compound, symmetry, case, functional, remark, result, experiment
BaSrMgMoO6, F-43m, at 20 GPa, r²SCAN+SOC, -, volume 11.5 Å³ per atom, -
InAl2P2As, I-4m2, on the lattice of GaAl2P2As, r²SCAN, -, mean distance to the nearest neighbour 2.362 Å; mean distance from the In site to its 4 nearest neighbours 2.475 Å, -
cubic LiHfPtTl, #216, -, PET-OMAD-S (machine-learned potential), -, shear modulus (Hill average) 48.80 GPa; Young's modulus (Hill average) 130.4 GPa; elastic constant C11 163.1 GPa; elastic constant C12 117.9 GPa; elastic constant C44 81.19 GPa; Poisson's ratio (Hill average) 0.337, -
monoclinic NS, #14, at 1.5 GPa, rVV10, without LO-TO splitting, highest zone-center phonon frequency 904 cm⁻¹, -
monoclinic Cu₂HgGeS₃Te, #8, -, r²SCAN-L, doubtful: the gap is so narrow that the bands may be crossed or inverted, calculated band gap 0.08 eV, -
Cs2AgRhF6, Fm-3m, -, mBJ, -, mean electron effective mass 1.59 electron masses, -
CsCl-type TiRh, -, -, GGA-PBEsol, -, volume 14.5 Å³ per atom, TiRh (P4/mmm): volume = 14.95 Å³/atom (diffraction)
tetragonal Sr₂MnSnO₆, #87, -, r²SCAN, -, formation energy -2.52 eV per atom, -